Simulation summary

- trigonal ordered Cd<sub>0.8</sub>Hg<sub>0.2</sub>S [P3m1]: Stillinger-Weber (force field) (remark: without LO-TO splitting) maximum zone-center phonon frequency (no LO-TO splitting) 382 cm⁻¹
- trigonal ordered In<sub>0.5</sub>Al<sub>0.5</sub>N [P3m1], +1.5% (0001) biaxial strain: LDA (remark: without LO-TO splitting) maximum zone-center phonon frequency (no LO-TO splitting) 708 cm⁻¹
- TaTe<sub>2</sub> (tantalum ditelluride), ultrathin sheet: LDA (remark: without LO-TO splitting) maximum zone-center phonon frequency (no LO-TO splitting) 224 cm⁻¹
- Li6CaCl8 [Fm-3m]: MACE-MPA-0 (machine-learned potential) (remark: without LO-TO splitting) maximum zone-center phonon frequency (no LO-TO splitting) 369 cm⁻¹
- wurtzite InP [P63mc], +0.8% uniaxial strain along [1-100]: GGA-PBE (remark: without LO-TO splitting) maximum zone-center phonon frequency (no LO-TO splitting) 315 cm⁻¹ [measured: unstrained InP (zinc blende, F-43m): highest zone-centre phonon 305 cm⁻¹ (single crystal, 300 K, Raman scattering)]
- hexagonal WS<sub>2</sub> (tungsten disulfide) [P6<sub>3</sub>/mmc], uniaxial strain ∥ [11-20]: +2%: PBE+D3(BJ) (remark: without LO-TO splitting) maximum zone-center phonon frequency (no LO-TO splitting) 434 cm⁻¹ [measured: WS2 (P63/mmc): highest zone-centre phonon 438 cm⁻¹ (at 300 K, by infrared reflectance, on a pressed pellet)]
- cubic AgSn<sub>2</sub> [Fm-3m]: revPBE (remark: without LO-TO splitting) maximum zone-center phonon frequency (no LO-TO splitting) 117 cm⁻¹
- cubic MoOSe [P2<sub>1</sub>3]: SevenNet-l3i5 (machine-learned potential) (remark: without LO-TO splitting) maximum zone-center phonon frequency (no LO-TO splitting) 303 cm⁻¹